Simulation summary

| formula | space group | system | theory | remark | result | experimental value |
|---|---|---|---|---|---|---|
| As$_8$Li$_5$Zr$_6$ | R$\bar{3}$m | - | DFT-r2SCAN | - | bulk modulus B 87 GPa | - |
| I$_3$LiMn | R3c | - | r2SCAN+U+rVV10 | - | formation energy per atom -1.0 eV atom⁻¹ | - |
| CaCrF$_6$Na | P$\bar{3}$1c | - | r2SCAN+U | - | formation energy per atom -3.5 eV atom⁻¹ | - |
| BiCaNa | P4/nmm | - | DFT-HSE06 | - | computed direct gap E$_g$^dir 0.73 eV; computed electronic band gap E$_g$ with SOC included 0.17 eV | - |
| YCuSe2 | P3m1 | - | r2SCAN+rVV10 | - | formation energy per atom -1.4 eV atom⁻¹ | - |
| BeSi$_2$Ti | P4/nmm | - | DFT-r2SCAN | - | formation energy per atom -0.4 eV atom⁻¹ | - |
| Lu$_2$NNaO$_2$ | P$\bar{3}$m1 | - | DFT-r2SCAN | - | volumetric mass density 8.81 g/cm^3; decomposition energy ΔE$_d$ (compound minus competing phases) 2 meV/atom; crystal binding energy relative to isolated atoms 6.10 eV atom⁻¹ | - |
| half-Heusler TbNiSb | F-43m | - | DFT-HSE06 | 4f levels left out | computed band gap 0.5 eV | - |
| ferropseudobrookite (ferrous dititanate) | - | - | DFT-PBE | - | total magnetic moment per atom 0.0 μ_B/atom | - |
| Li$_4$Ni$_5$O$_{10}$ | C2/m | - | r2SCAN+U | - | volume per atom 9 Å3/atom | - |
| FeGa$_3$S$_6$ | P1 | - | DFT-r2SCAN | - | volumetric mass density 3.45 g/cm^3; decomposition energy ΔE$_d$ (compound minus competing phases) 45 meV/atom; crystal binding energy relative to isolated atoms 3.79 eV atom⁻¹ | - |
| FLi$_7$N$_2$ | R$\bar{3}$m | - | DFT-r2SCAN | - | volumetric mass density 1.55 g/cm^3; decomposition energy ΔE$_d$ (compound minus competing phases) 68 meV/atom; crystal binding energy relative to isolated atoms 3.07 eV atom⁻¹ | - |
| Dy5Ge3As | P63/mcm | - | DFT-PBE | - | formation energy per atom -0.9 eV atom⁻¹ | - |
| B20 iron monogermanide | P2$_1$3 | - | DFT-r2SCAN | - | total magnetic moment per atom 0.0 μ_B/atom | saturation moment per atom = 0.5 μB (B20, bulk, field-saturated helimagnet) |
| Sr2BiFeO6 | P21/c | - | r2SCANh | - | computed band gap 1.7 eV | - |
| B$_2$O$_6$SnZr | R$\bar{3}$ | - | DFT-r2SCAN | - | total magnetic moment per atom 0.0 μ_B/atom | - |
| manganous chloride | Pnnm | - | r2SCAN+U+rVV10 | - | volumetric mass density 3.16 g/cm^3 | MnCl2 (scacchite, R-3m): density = 2.977 g/cm³ (298 K, specific gravity) |
| Ba2SbBSe5 | C2 | gap: HSE06, wavelength: 589, thickness: 500 | r2SCAN+rVV10 | - | computed Kane parameter E$_p$ for the transition across the lowest direct bandgap 0.03 eV | - |
| Au$_2$Bi | Fd$\bar{3}$m | - | DFT-r2SCAN | - | volume per atom 22 Å3/atom | volume = 20.87 Å³/atom (diffraction) |
| FePtSb | F$\bar{4}$3m | - | DFT-r2SCAN | - | total magnetic moment per atom 0.0 μ_B/atom | - |
| tetragonal PdO | P42/mmc | - | DFT-HSE06 | - | computed band gap 0.9 eV | optical gap = 0.6 eV (298 K, diffuse reflectance) |
| Tl5YS4 | R3m | - | r2SCAN+rVV10 | - | computed band gap 0.0 eV | - |
| CMoW | P31m | - | DFT-r2SCAN | - | volume per atom 12 Å3/atom | - |
| BaIn2Cl6 | P-6c2 | - | DFT-r2SCAN | - | volume per atom 34 Å3/atom | - |